Simulation summary

dihafnium silicide (Hf2Si) [I4/mcm, No. 140] by r2SCAN, quasi-harmonic to first order → mean linear thermal expansion coefficient at room temperature from r2SCAN 6.9 ppm/K, average linear thermal expansion coefficient from 300 to 1000 K calculated with r2SCAN 7.4 ppm/K, average Grüneisen parameter at room temperature (r2SCAN) 1.46, thermal pressure coefficient αK_T at room temperature calculated with r²SCAN 3.02 MPa/K, linear thermal expansion coefficient along the a axis at room temperature (r2SCAN) 5.2 ppm/K, axial thermal expansivity along b at room temperature from r²SCAN 5.2 ppm/K
Nb3AlC2 [P63/mmc, No. 194] by r2SCAN, quasi-harmonic to first order → mean linear thermal expansion coefficient at room temperature from r2SCAN 6.2 ppm/K, average linear thermal expansion coefficient from 300 to 1000 K calculated with r2SCAN 7.4 ppm/K, average Grüneisen parameter at room temperature (r2SCAN) 1.60, thermal pressure coefficient αK_T at room temperature calculated with r²SCAN 3.85 MPa/K, linear thermal expansion coefficient along the a axis at room temperature (r2SCAN) 6.9 ppm/K, axial thermal expansivity along b at room temperature from r²SCAN 6.9 ppm/K
TiAsTe [Immm] by r2SCAN+rVV10, quasi-harmonic to first order → mean linear thermal expansion coefficient at room temperature from r2SCAN 12.6 ppm/K, average linear thermal expansion coefficient from 300 to 1000 K calculated with r2SCAN 13.4 ppm/K, average Grüneisen parameter at room temperature (r2SCAN) 1.73, thermal pressure coefficient αK_T at room temperature calculated with r²SCAN 3.35 MPa/K
Ca2NdRuO6 [Pc, No. 7] by r2SCAN+rVV10, quasi-harmonic to first order → mean linear thermal expansion coefficient at room temperature from r2SCAN 8.1 ppm/K, average linear thermal expansion coefficient from 300 to 1000 K calculated with r2SCAN 9.4 ppm/K, average Grüneisen parameter at room temperature (r2SCAN) 1.38, thermal pressure coefficient αK_T at room temperature calculated with r²SCAN 3.51 MPa/K
Co2FeSi [Fm-3m, No. 225] by r2SCAN, quasi-harmonic to first order → mean linear thermal expansion coefficient at room temperature from r2SCAN 8.1 ppm/K, average linear thermal expansion coefficient from 300 to 1000 K calculated with r2SCAN 8.8 ppm/K, average Grüneisen parameter at room temperature (r2SCAN) 1.61, thermal pressure coefficient αK_T at room temperature calculated with r²SCAN 5.37 MPa/K
zinc blende beryllium polonide [F-43m, No. 216] by r2SCAN, quasi-harmonic to first order → mean linear thermal expansion coefficient at room temperature from r2SCAN 9.2 ppm/K, average linear thermal expansion coefficient from 300 to 1000 K calculated with r2SCAN 10.7 ppm/K, average Grüneisen parameter at room temperature (r2SCAN) 0.98, thermal pressure coefficient αK_T at room temperature calculated with r²SCAN 1.36 MPa/K
ordered GaSb0.125As0.875 [F-43m, No. 216] by r2SCAN+rVV10, quasi-harmonic to first order → mean linear thermal expansion coefficient at room temperature from r2SCAN 6.3 ppm/K, average linear thermal expansion coefficient from 300 to 1000 K calculated with r2SCAN 6.8 ppm/K, average Grüneisen parameter at room temperature (r2SCAN) 0.81, thermal pressure coefficient αK_T at room temperature calculated with r²SCAN 1.34 MPa/K
zircon-type hafnium(IV) silicate by r2SCAN, quasi-harmonic to first order → mean linear thermal expansion coefficient at room temperature from r2SCAN 2.8 ppm/K, average linear thermal expansion coefficient from 300 to 1000 K calculated with r2SCAN 3.9 ppm/K, average Grüneisen parameter at room temperature (r2SCAN) 0.76, thermal pressure coefficient αK_T at room temperature calculated with r²SCAN 1.95 MPa/K, linear thermal expansion coefficient along the a axis at room temperature (r2SCAN) 2.1 ppm/K, axial thermal expansivity along b at room temperature from r²SCAN 2.1 ppm/K; vs expt.: linear thermal expansion coefficient = 2.77 10⁻⁶/K (polycrystal, 298 K, high-temperature XRD), linear thermal expansion coefficient = 3 10⁻⁶/K (in the basal plane, 293 to 793 K, quoted from Bayer)